crystal & space group & case & functional & volume per atom [Å³ per atom] & experiment \\
\hline
B2 HfRu & Pm-3m & - & rSCAN & 16.8 & volume 16.77 Å³/atom (diffraction) \\
EuGaSi & P63/mmc & - & DFT-PBEsol & 20.9 & - \\
Ti4TaAl5 & P4/mmm & +1.6% biaxial strain in the (001) plane & MACE-MPA-0 (machine-learned potential) & 16.5 & - \\
Pt2AgAuGa4 & Pm & - & DFT-PBEsol & 16.4 & - \\
UPtCu4 & F-43m & - & DFT-PBEsol & 13.9 & - \\
WCo2Ni & I4/mmm & at 5 GPa & PET-OMat-S (machine-learned potential) & 11.6 & - \\
Sb8S9 & R-3m & -0.8% uniaxial strain along [1-100] & SevenNet-l3i5+D3(BJ) (machine-learned potential) & 23.9 & - \\
TiPd2 & I4/mmm & at 5 GPa & OFR2 & 14.6 & - \\